First-principles data

r2SCAN+D4 run on molybdenum dichloride [C2/m] finished: cell volume per atom = 22.7 Å³/atom; vs measured: MoCl2 (Cmce): volume = 24.79 Å³/atom (diffraction)
HSE run on Cs2SrCaCl6 [Fm-3m] finished: calculated minimum direct band gap = 6.61 eV
r²SCAN run on A-site-ordered perovskite EuCu3Fe4O12 finished: volumetric mass density = 6.48 g/cm^3, formation energy with respect to competing phases = -7 meV atom⁻¹, cohesion energy = 4.84 eV/atom, electronic DOS g(EF) = 0.79 per eV per atom
r2SCAN+rVV10 run on Na3CuSeCl2 [P4/nmm] finished: net spin moment = 0.00 μB/atom
r²SCAN run on CaMgSn [F-43m] finished: cell volume per atom = 30.2 Å³/atom; vs measured: CaMgSn (Pnma): volume = 26.68 Å³/atom (diffraction)
r2SCANh run on strontium niobium oxynitride [Ima2], spin polarization neglected finished: calculated band-gap energy = 2.62 eV; vs measured: SrNbO2N (phase not stated): band gap = 1.8 eV
HSE run on RbNa3PbO3 [P21] finished: calculated minimum direct band gap = 3.24 eV
r²SCAN run on CsMgAs [P4/nmm] finished: net spin moment = 0.00 μB/atom
r²SCAN run on SrRu2Ge2 [Fddd] finished: net spin moment = 0.00 μB/atom
r²SCAN run on MnAu2 [Pnma] finished: E_f = -0.25 eV/atom
GGA-PBE run on WNiP [P-62m] finished: net spin moment = 0.00 μB/atom
HSE run on FeV2Se4 [Cm] finished: net spin moment = 0.00 μB/atom